DFT results

## alpha-C₂Gd(110), 5.2 Å slab
r2SCAN+rVV10 results
remark: not the ground state
net magnetic moment: 2.35 μB/atom

## Ce₂I₂Te in R-3m, #166, ultrathin sheet, thickness of 2 layers
PBE+D3(BJ) results
net magnetic moment: 0.48 μB/atom

## O₄TaTi in Cmmm, #65
DFT (PBE) results
net magnetic moment: 0.12 μB/atom

## FeMg₃O₈Si₂ in Pmc2₁, #26
WC results
net magnetic moment: 0.29 μB/atom

## Mn₂SnTi(100) in Ama2, #40, 4.4 Å slab
PW91 results
remark: doubtful
net magnetic moment: 1.14 μB/atom

## theophrastite (H₂NiO₂), ultrathin sheet, thickness of 3 layers
r2SCAN+rVV10 results
net magnetic moment: 0.40 μB/atom

## CoMnPd₂(110) in Pmmm, #47, 6.7 Å slab
DFT (PBE) results
net magnetic moment: 1.67 μB/atom

## CoFe, (010)-cut slab, thickness ≈ 10 Å, indexed as {110} in the underlying cubic cell
DFT (PBEsol) results
net magnetic moment: 2.20 μB/atom

## Au, (111)-cut slab, ≈9 Å thick, Au → Fe substitution at the outermost Au sites
revPBE results
net magnetic moment: 0.76 μB/atom

## Co₂FePt(110) in Pmmm, #47, 6.3 Å slab
DFT (PBEsol) results
net magnetic moment: 1.68 μB/atom

## Ni₃Te₈V in C2/m, #12
r2SCAN+rVV10 results
net magnetic moment: 0.18 μB/atom

## Nb, (001)-cut slab, ≈12 Å thick, Nb → Fe substitution at the outermost Nb sites
DFT (PBEsol) results
remark: doubtful
net magnetic moment: 0.54 μB/atom

## epsilon-FeSi in P213, (001) surface, 6.6 Å film
DFT (r2SCAN) results
net magnetic moment: 0.84 μB/atom

## IrCo in C2/m, (001) surface, 17.3 Å film
RPBE results
net magnetic moment: 0.76 μB/atom

## Ni4MnAl3 in Im-3m
WC results
remark: not the ground state
net magnetic moment: 0.48 μB/atom

## BaO₆RuSnSr in I-4, #82
RPBE results
net magnetic moment: 0.20 μB/atom

## NiFe in P-6m2, (11-20) surface, 3.7 Å film
DFT (PBEsol) results
net magnetic moment: 1.84 μB/atom

## PdPt2Co3O6 in C2/m, (010) surface, 4.2 Å film
DFT (PBEsol) results
net magnetic moment: 0.28 μB/atom

## Heusler Co₂FeGe
DFT (PBEsol) results
net magnetic moment: 1.34 μB/atom
measured: saturation moment per atom 1.42 μB (polycrystal, saturation magnetisation at 5 K)

## As₂Fe₂Rb(101) in I4/mmm, #139, 3.6 Å slab
DFT (PBE) results
net magnetic moment: 0.87 μB/atom

## MnNiTe2 in P-3m1, (10-10) surface, 10.4 Å film
MS2 results
remark: doubtful
net magnetic moment: 0.80 μB/atom

## ThCr2Si2-type Co₂LaP₂(101) in I4/mmm, #139, 10.6 Å slab
DFT (PBEsol) results
net magnetic moment: 0.00 μB/atom

## FePd in R-3m, #166
DFT (PBE) results
net magnetic moment: 1.62 μB/atom
measured: FePd (alloy, Fm-3m): saturation moment per atom 1.685 μB (magnetic induction)

## BaEuO₂ in P4/mmm, #123
PBE+D4+U results
net magnetic moment: 1.75 μB/atom

## CuAl2-type CrSb₂(101), 10.8 Å slab
DFT (r2SCAN) results
net magnetic moment: 1.04 μB/atom

## Mn3Sn in P63/mmc
DFT (PBEsol) results
net magnetic moment: 1.31 μB/atom

## CoNi2Cu3 in Pmmm
DFT (PBEsol) results
net magnetic moment: 0.45 μB/atom

## CaMnSi in P4/nmm, (100) surface, 9.7 Å film
r2SCAN+rVV10 results
net magnetic moment: 0.94 μB/atom

## PdPt2Ni in Pmmm, (110) surface, 8.9 Å film
WC results
net magnetic moment: 0.39 μB/atom

## CdI2-type Br₂Fe, ultrathin sheet, thickness of 5 layers
DFT (LDA) results
net magnetic moment: 1.33 μB/atom

## CoFe₂NV in Pmmm, #47
DFT (PBEsol) results
remark: doubtful
net magnetic moment: 0.76 μB/atom

## CoCu(100) in C2/m, #12, 16.5 Å slab
DFT (PBE) results
net magnetic moment: 0.81 μB/atom